PbAlY (No. 63) | SevenNet-l3i5 (machine-learned potential) (remark: doubtful: it relaxed to a cell whose proportions differ from the given one's by over 8%) | cell volume per atom 25.7 Å^3/atom
GaAl7As8 (P-4m2), +3% biaxial strain in the (001) plane | DFT-PBE | strain energy 13.24 meV per atom | average in-plane normal stress (+ tensile, − compressive) 2.908 GPa
MoMg₂N₂I (No. 187) | PET-MAD-S 1.6 (machine-learned potential) (remark: doubtful: it relaxed to a cell whose proportions differ from the given one's by over 8%) | cell volume per atom 15.0 Å^3/atom
wurtzite BAs (No. 186), -2.4% equibiaxial strain in (0001) | MACE-MPA-0 (machine-learned potential) | cell volume per atom 13.6 Å^3/atom [expt.: unstrained BAs (F-43m): volume 13.63 Å³/atom (diffraction)]
ZrTaSe₄ (No. 10), constrained to the TaPtSe₄ lattice | PBE+D3(BJ) | mean NN distance 2.611 Å | mean distance between the zirconium site and the 6 closest atoms 2.666 Å
GaScN₂ (No. 26) | DFT (LDA) | calculated Eg (direct) 2.580 eV
Ga2AlP2As (P3m1) | mBJ | hole effective mass mh* harmonically averaged over directions 0.306 m_0
SnHfO₄ (No. 65), biaxially strained by +3% in the (001) plane, cell otherwise fixed | DFT-PBE | calculated Eg (direct) 2.005 eV
Pb2HfNbO6 (P4/mmm) | DFT-PBE | electronic DOS in a window of about ±0.2 eV centered on the Fermi energy 0.374 states/eV per atom
Ti₂ZrHfO₈ (No. 35), under uniaxial strain of -0.5% in the [100] direction | DFT-PBEsol | lowest Γ-point phonon frequency excluding acoustic modes (imaginary reported as negative) 20.43 cm⁻¹
zabuyelite (Li2CO3) (C2/c), -2.25% biaxial strain in the (100) plane | DFT-PBE | lattice parameter along the a axis 8.434 Å | cell length b 4.903 Å | unit-cell edge length c 6.177 Å | mass density 2.087 g/cc | mean NN distance 1.493 Å | min. Li–1NN distance 1.889 Å [expt.: Li2CO3 (C2/c): a = 8.361, b = 4.977, c = 6.196 Å (298 K, neutron powder diffraction, on the paper's own axes); unstrained Li2CO3 (monoclinic, C2/c): density 2.11 g/cm³]
BaCrS2 (P4/nmm) | DFT-PBEsol | calculated band-gap energy 0.00 eV
In₂RhLi (No. 225) | DFT-PBEsol | electronic DOS in a window of about ±0.2 eV centered on the Fermi energy 0.368 states/eV per atom | Fermi-surface average of vF 9.023 10⁵ m/s | shear modulus (VRH average) 42.38 GPa | Young's modulus (Voigt–Reuss–Hill average) 112.1 GPa | C11 130.2 GPa | C12 92.71 GPa
In₂Te₃, sheet | DFT-PBEsol | lattice parameter along the a axis 4.171 Å | mean NN distance 2.905 Å | vertical distance between the top and bottom atoms 7.000 Å | min. Te–1NN distance 2.853 Å | maximum distance from Te to its first-shell neighbors 3.112 Å
ScSbSe₂Te (No. 160) | MS2 | hole effective mass mh* harmonically averaged over directions 0.689 m_0
ZrHfO₄ (No. 119) | DFT-HSE06 | calculated Eg (direct) 5.989 eV
Ti (Im-3m) | DFT-PBE | cell volume per atom 17.2 Å^3/atom [expt.: volume 17.68 Å³/atom (298 K, diffraction)]
ScSb₃Te₆, sheet | DFT-HSE06 | calculated Eg (direct) 1.502 eV
Ni₃PtSi₄ (No. 6), -0.75% equibiaxial strain in (001) | DFT-r2SCAN | lattice parameter along the a axis 5.196 Å | cell length b 3.376 Å | unit-cell edge length c 5.759 Å | mass density 7.949 g/cc | mean NN distance 2.297 Å | min. Pt–1NN distance 2.365 Å
Zr4O7Se (Pmm2) | DFT-r2SCAN (remark: doubtful) | electron effective mass m* 0.78 m_0
GaIn₄As₂Sb₃ (No. 160) | PET-OMAD-S (machine-learned potential) | K0 45 GPa
Bi4S3Te3 (R3m), +2% uniaxial strain along [1-100] | PBE+D3(BJ) | average strain perpendicular to the loading direction -0.673 %
TiTaAlC (P-3m1), +3% biaxial strain in the (0001) plane, other dimensions held | DFT-r2SCAN | electronic DOS in a window of about ±0.2 eV centered on the Fermi energy 0.289 states/eV per atom
Al₆P₄AsSb (No. 8) | SevenNet-0 (machine-learned potential) | shear modulus (VRH average) 33.48 GPa | Young's modulus (Voigt–Reuss–Hill average) 88.09 GPa | Poisson's ratio (Hill) 0.316 | Vickers hardness (empirical model) 5.055 GPa | isotropic aggregate VP 6.456 km/s | speed of sound (shear waves, polycrystal) 3.351 km/s